1. wurtzite MgTe (P6_3mc, no. 186): revPBE+D3 computed bandgap 2.8 eV; vs experiment: band gap 3.49 eV (β, wurtzite, direct)
2. CaB6 (Pm-3m): PBE+D3 shear modulus (isotropic average) 87.3 GPa, effective isotropic Young modulus Y 221 GPa, Poisson's ratio (polycrystalline average) 0.263, elastic stiffness constant C11 452 GPa, elastic stiffness constant C12 6.9 GPa, elastic stiffness constant C13 6.9 GPa; vs experiment: Young's modulus 451.11 GPa (293 K)
3. diopside (CaMgSi2O6) (C2/c, no. 15): PBE0, Reuss's bound, as under hydrostatic pressure bulk modulus 104 GPa; vs experiment: bulk modulus 111.2 GPa (diopside)
4. B1 LiCl: HSE computed bandgap 7.8 eV; vs experiment: band gap 9.4 eV
5. monoclinic Pb4FeSb6S14 (P2_1/c, no. 14): B3LYP (remark: it relaxed far from the starting structure) a-axis lattice constant 4.356 Å, cell parameter along the b axis 20.049 Å, cell length c 16.136 Å, ∠(a, c) 93.91 °
6. monoclinic KSb (P2_1/c, no. 14): revPBE+D3 ΔE_f -0.4 eV atom⁻¹; vs experiment: formation enthalpy -83 kJ/mol (298 K, thermochemical tables)
7. B2 CoAl (Pm-3m, no. 221): rVV10 elastic stiffness constant C33 301 GPa, elastic stiffness constant C44 142 GPa, elastic stiffness constant C66 142 GPa
8. monoclinic BaSnS2 (P2_1/c, no. 14): HSE a-axis lattice constant 6.125 Å, cell parameter along the b axis 12.358 Å, cell length c 6.300 Å, ∠(a, c) 95.35 °; vs experiment: a = 6.092, b = 12.162, c = 6.246 Å (monoclinic, P21/c setting, powder XRD, on the paper's own axes)
9. trigonal BiTeI (P3m1, no. 156): HSE optical dielectric constant 8.79; vs experiment: electronic permittivity 19 (in the basal plane)
10. rhombohedral Ba3V2O8 (R-3m, no. 166): DFT-LDA a-axis lattice constant 5.652 Å, cell length c 20.977 Å; vs experiment: a = 5.781, c = 21.289 Å (powder X-ray diffraction)
11. hcp Ho: BEEF-vdW bulk modulus 45 GPa; vs experiment: bulk modulus 39.7 GPa (measurement temperature between 1 and 300 K)
12. CsLaP4O12 (P21): r2SCAN0 atomic volume 16 A^3/atom; vs experiment: volume 16.23 Å³/atom (293 K, diffraction)
13. tetragonal LaC2: HSEsol a-axis lattice constant 3.903 Å, cell length c 6.520 Å; vs experiment: a = 3.95, c = 6.585 Å (body-centred tetragonal)
14. magnetite (Fe3O4) (Fd-3m, no. 227): RPBE ΔE_f -1.2 eV atom⁻¹; vs experiment: formation enthalpy -1117 kJ/mol (cubic, 293 K)
15. spinel MgCr2O4: vdW-DF3-opt2 atomic volume 10 A^3/atom; vs experiment: volume 10.33 Å³/atom (diffraction)
16. cubic USi3 (Pm-3m, no. 221): GGA-PBEsol atomic volume 16 A^3/atom; vs experiment: volume 16.36 Å³/atom (diffraction)
17. BN (F-43m): RPBE static k value 7; vs experiment: static permittivity 7.1 (300 K, infrared reflectivity)
18. orthorhombic CeRhAs (Pnma, no. 62): revTPSS spin moment per Ce atom 0.00 μB
19. NaCl-type UN: SCAN atomic volume 14 A^3/atom; vs experiment: volume 14.56 Å³/atom (diffraction)
20. NaCl-type CaTe: GGA-PBEsol a-axis lattice constant 6.298 Å; vs experiment: a = 6.35 Å (NaCl type, 298 K)
21. trirutile ZnSb2O6: vdW-DF-cx ΔE_f -1.5 eV atom⁻¹
22. aragonite-type SrCO3: r2SCAN+rVV10 elastic stiffness constant C33 114 GPa, elastic stiffness constant C44 41.1 GPa, elastic stiffness constant C66 29.8 GPa
23. orthorhombic TlTaS3 (Pnma, no. 62): B3LYP a-axis lattice constant 9.759 Å, cell parameter along the b axis 3.583 Å, cell length c 15.024 Å; vs experiment: a = 9.228, b = 3.503, c = 14.209 Å (diffraction, on the paper's own axes)
24. B20 MnSi: GGA-PBEsol a-axis lattice constant 4.474 Å; vs experiment: a = 4.56 Å (cubic)
25. defect chalcopyrite ZnGa2S4: vdW-DF2 computed min. direct gap 1.76 eV
26. orthorhombic Ba3Dy2P4S16 (Pbcn, no. 60), r²SCAN-relaxed geometry: an optimally tuned hybrid (remark: 4f levels left out) computed bandgap 4.2 eV
27. orthorhombic BiSeI (Pnma, no. 62): r2SCAN0 ΔE_f -0.5 eV atom⁻¹; vs experiment: formation enthalpy -102.7 kJ/mol (powder, 298 K, EMF of concentration cells)
28. Ruddlesden-Popper Sr2TiO4 (I4/mmm): r2SCAN0 ΔE_f -3.4 eV atom⁻¹; vs experiment: formation enthalpy -2288 kJ/mol, or -3.387 eV/atom (298 K, Kubaschewski's thermochemical tables)
29. A15 V3Sn: r2SCAN0 computed min. direct gap 0.94 eV
30. α-As: r2SCAN+rVV10 shear modulus (isotropic average) 28.7 GPa, effective isotropic Young modulus Y 70.5 GPa, Poisson's ratio (polycrystalline average) 0.229, elastic stiffness constant C11 139 GPa, elastic stiffness constant C12 48.2 GPa, elastic stiffness constant C13 31.6 GPa; vs experiment: Young's modulus 75.8 GPa, C11 123.6 GPa (295 K, quoted from Pace et al.), C12 30.3 GPa (single crystal, ultrasonic pulse echo), C13 62.3 GPa (295 K, quoted from Pace et al.)
31. KYbSiS4 (P21): r2SCAN0 a-axis lattice constant 6.340 Å, cell parameter along the b axis 6.569 Å, cell length c 8.551 Å, ∠(a, c) 107.37 °; vs experiment: a = 6.316, b = 6.557, c = 8.571 Å (single crystal, 298 K, single-crystal X-ray diffraction, on the paper's own axes)
32. monoclinic K3Ta2AsSe11 (Cc, no. 9): GGA-PBE a-axis lattice constant 15.221 Å, cell parameter along the b axis 13.521 Å, cell length c 10.063 Å, ∠(a, c) 98.80 °